Mg2Cd3S4Te (R3m) was studied in GGA-PBEsol (remark: without LO-TO splitting), where its maximum zone-center phonon frequency (no LO-TO splitting) equals 372 cm⁻¹.

Within GGA-PBEsol, hexagonal SrHgSn (P63mc) (under uniaxial strain of +2% in the [0001] direction) (remark: without LO-TO splitting) is found to have a maximum zone-center phonon frequency (no LO-TO splitting) of 136 cm⁻¹.

Within GGA-PBEsol, rhombohedral Li7TaO6 (R3) (ε_biax = -2.25% in the (11-20) plane, all other strains zero) (remark: without LO-TO splitting) is found to have a maximum zone-center phonon frequency (no LO-TO splitting) of 774 cm⁻¹.

Within r²SCAN+D3(BJ), 1T-PdSe2 (remark: without LO-TO splitting) is found to have a maximum zone-center phonon frequency (no LO-TO splitting) of 232 cm⁻¹. Experiment gives PdSe2 (orthorhombic puckered pentagonal layered, Pbca) a highest zone-centre phonon of 271.5 cm⁻¹ (300 K, Raman).